{"formula": "indium antimonide", "measured": "Knoop hardness = 223 kgf/mm² (zincblende, 300 K), longitudinal speed of sound = 3.8 km/s, transverse speed of sound = 1.91 km/s (293 K), Debye temperature = 200 K (calorimetric, limit at 0 K)", "xc": "GGA-PBE", "calculated Vickers hardness (empirical relation) [GPa]": 2.998, "polycrystalline P-wave velocity [km s⁻¹]": 3.430, "transverse acoustic velocity vT in polycrystalline form [km s⁻¹]": 1.913, "Debye temperature (elastic) [K]": 191.7}
{"formula": "alpha-Sn", "sg": "Fd-3m", "measured": "Debye temperature = 210 K (gray); Sn (I41/amd): Vickers hardness = 5 kgf/mm² (typical value), longitudinal speed of sound = 3.32 km/s (293 K, isotropic solid), transverse speed of sound = 1.67 km/s (293 K, isotropic solid)", "xc": "PET-OMAD-S (machine-learned potential)", "calculated Vickers hardness (empirical relation) [GPa]": 2.787, "polycrystalline P-wave velocity [km s⁻¹]": 3.424, "transverse acoustic velocity vT in polycrystalline form [km s⁻¹]": 1.805, "Debye temperature (elastic) [K]": 184.0}
{"formula": "germanium", "measured": "Knoop hardness = 780 kgf/mm², or 7.65 GPa (diamond, 300 K), longitudinal speed of sound = 5400 m/s (low frequency), transverse speed of sound = 3.2 km/s (cubic), Debye temperature = 360 K (3-layer polytype, calorimetric, fitted where Cm = half of 3R)", "xc": "PET-OMat-S (machine-learned potential)", "calculated Vickers hardness (empirical relation) [GPa]": 6.331, "polycrystalline P-wave velocity [km s⁻¹]": 4.708, "transverse acoustic velocity vT in polycrystalline form [km s⁻¹]": 2.888, "Debye temperature (elastic) [K]": 329.1}
{"formula": "gallium antimonide", "measured": "Knoop hardness = 4.4 GPa, longitudinal speed of sound = 4.3 km/s, transverse speed of sound = 2.52 km/s, Debye temperature = 265 K (bulk value)", "xc": "PBE+D3(BJ)", "calculated Vickers hardness (empirical relation) [GPa]": 4.676, "polycrystalline P-wave velocity [km s⁻¹]": 4.088, "transverse acoustic velocity vT in polycrystalline form [km s⁻¹]": 2.386, "Debye temperature (elastic) [K]": 255.8}
{"formula": "BC8 silicon", "measured": "Debye temperature = 517 K (polycrystal, calorimetric, low-temperature heat capacity); Si (Fd-3m): Vickers hardness = 11.7 GPa (175 g load), longitudinal speed of sound = 9.04 km/s, transverse speed of sound = 5.39 km/s (single crystal)", "xc": "RPBE", "remark": "doubtful", "calculated Vickers hardness (empirical relation) [GPa]": 8.990, "polycrystalline P-wave velocity [km s⁻¹]": 8.022, "transverse acoustic velocity vT in polycrystalline form [km s⁻¹]": 4.905, "Debye temperature (elastic) [K]": 605.9}
{"formula": "gallium arsenide", "measured": "Knoop hardness = 750 kgf/mm² (300 K), longitudinal speed of sound = 5.15 km/s (acoustic velocity for backward Brillouin scattering), transverse speed of sound = 3.35 km/s (single crystal, 300 K, piezoelectrically active shear mode), Debye temperature = 355 K (zincblende)", "xc": "PET-OMat-S (machine-learned potential)", "calculated Vickers hardness (empirical relation) [GPa]": 5.761, "polycrystalline P-wave velocity [km s⁻¹]": 4.670, "transverse acoustic velocity vT in polycrystalline form [km s⁻¹]": 2.752, "Debye temperature (elastic) [K]": 315.5}
{"formula": "InB3P4", "sg": "P-43m", "xc": "revTPSS", "remark": "doubtful", "calculated Vickers hardness (empirical relation) [GPa]": 10.97, "polycrystalline P-wave velocity [km s⁻¹]": 7.543, "transverse acoustic velocity vT in polycrystalline form [km s⁻¹]": 4.370, "Debye temperature (elastic) [K]": 588.3}
{"formula": "Al4N3P", "sg": "P-43m", "xc": "PET-OMAD-S (machine-learned potential)", "calculated Vickers hardness (empirical relation) [GPa]": 10.90, "polycrystalline P-wave velocity [km s⁻¹]": 9.247, "transverse acoustic velocity vT in polycrystalline form [km s⁻¹]": 4.932, "Debye temperature (elastic) [K]": 704.0}
{"formula": "ordered Sn0.5Ge0.5", "sg": "F-43m", "xc": "GGA-PBE", "calculated Vickers hardness (empirical relation) [GPa]": 4.375, "polycrystalline P-wave velocity [km s⁻¹]": 3.992, "transverse acoustic velocity vT in polycrystalline form [km s⁻¹]": 2.336, "Debye temperature (elastic) [K]": 248.4}